Benchmark for Th2CoB10 (Pbam)

Volume
- calculated, r2SCAN meta-GGA: 10.1 Å³/atom
- lab: 10.16 Å³/atom (diffraction)